crystal  symmetry  experimental value  method  calculated electronic band gap [eV]
ThOSe  P4/nmm, tetragonal  band gap 1.65 eV (single crystal, single-crystal optical absorption)  HSE06 hybrid DFT  1.61
Ag5I4Br  Immm, orthorhombic  -  HSE06 hybrid DFT  1.87
BaBi2O6  P-31m, trigonal  optical gap 2.6 eV (diffuse reflectance)  DD-r2SCANH with spin-orbit coupling  3.81
LiAlSeBr2  C2221, orthorhombic  -  HSE06 hybrid DFT  4.85
HB3O5  P21  -  r2SCAN meta-GGA  8.04
AuTaBr8  P-1  -  r2SCAN+D4  1.41
NaOH  Pbcm, orthorhombic  -  HSE06 hybrid DFT  5.51
Ge(SeO3)2  P21/c  band gap 5.27 eV (powder, optical diffuse reflectance)  HSE06 hybrid DFT  5.83
LuOCl  Pmmn, orthorhombic  -  HSE06 hybrid DFT  6.65
SrB2O3F2  P21, monoclinic  -  DFT (PBE)  6.74
Ag3ScCl6  R-3, rhombohedral  -  HSE06 hybrid DFT  4.28
NaFe11O17  R3m, rhombohedral  -  r2SCAN+U  1.98
PaNiP  P63/mmc, hexagonal  -  DFT (PBEsol)  0.00
CdPdCl6  R3, rhombohedral  -  r2SCAN meta-GGA  1.75
SrLaF5  P4/mmm  -  HSE06 hybrid DFT  7.49
LaSeBr  P4/nmm  -  DD-r2SCANH with spin-orbit coupling  3.74